Simulation summary

* Si (space group C2/m, No. 12), (110) surface, 13.9 Å film, hydrogen-capped: HSE06@PBE ionization potential (IP) 5.0 eV
* Ti3CrCN3 (space group Cm), (010) surface, 4.5 Å film: PET-OMat-S (machine-learned potential) surface energy γ 2.6 J/m2
* SrNi2Ge2 (space group I4/mmm, No. 139), (101) surface, 11.5 Å film: DFT (PBE) (remark: doubtful: it includes the strain energy of another functional's geometry) surface energy γ 1.0 J/m2
* TaNbGa6 (space group C2/m), neutral Ga vacancy (next to 8 Ga, 3 Nb and 1 Ta), 24-atom cell, from the pure elements: PW91 (remark: doubtful: it includes the strain energy of another functional's geometry) formation enthalpy 1.0 eV
* LuFeNiB2C (space group I-4m2): DFT (PBE) magnetic moment 0.1 μB/atom
* w-BN, C substitutional on N (C_N), 1 in 18: SevenNet-l3i5 (machine-learned potential) substitutional energy 3.5 eV
* NbP (space group I4_1md, No. 109), (110) surface, 5.8 Å film: DFT (PBE) (remark: doubtful: it includes the strain energy of another functional's geometry) surface energy γ 2.2 J/m2
* PdGa5 (space group I4/mcm, No. 140), Co substitutional on Pd (Co_Pd), 1 in 4: DFT (PBEsol) (remark: doubtful) DOS within ~0.4 eV of EF 0.272 states/eV per atom
* In2AlNSb2 (space group I-4m2, No. 119), (100) surface, 8.2 Å film: DFT (PBE) (remark: doubtful: it includes the strain energy of another functional's geometry) surface energy γ 0.3 J/m2
* Zn2NCl (space group Pna2_1, No. 33), (010) surface, 10.9 Å film: hybrid DFT (HSE06) calculated direct band gap 3.575 eV; vs experimental value: bulk Zn2NCl (Pna21): band gap = 3.21 eV
* GaAlO3 (space group Cc, No. 9): DFT (r2SCAN) volume 14 A^3/atom
* PdTaNbSe6 (space group Cm, No. 8), two-dimensional crystal, 2 layers: rev-vdW-DF2 electron work function 5.4 eV
* Hf2Ti2VN5 (space group Imm2, No. 44): DFT (PBEsol) crystal density 9.455 g/cc, avg. NN distance rNN 2.130 Å, cell length a 3.055 Å, cell length b 4.332 Å, c lattice constant 15.22 Å, average bond length from Hf to its 6 closest atoms 2.180 Å
* SnSi5C6 (space group P31m), (10-10) surface, 14.3 Å film: DFT (PBE) CBM depth below vacuum 4.1 eV
* rutile TiO2, (110) surface, 13.1 Å film: DFT (PBEsol) calculated energy gap 2.1 eV; vs experimental value: bulk TiO2 (rutile, P42/mnm): band gap = 3.0 eV (bulk)
* tetragonal AgGaS2, (110) surface, 6.0 Å film: revPBE (remark: doubtful: it includes the strain energy of another functional's geometry) surface energy γ 0.3 J/m2